[PET-OMAD-S+D3(BJ) (machine-learned potential)] InTaCl8 (space group P2): E_f = -1.29 eV atom⁻¹
[rSCAN] FePt (space group Pm-3m, No. 221) (remark: not the ground state; doubtful: it includes the strain energy of another functional's geometry): E_f = -0.16 eV atom⁻¹ [lab value: FePt (P4/mmm): formation enthalpy = -46 kJ/mol (high-temperature direct synthesis calorimetry)]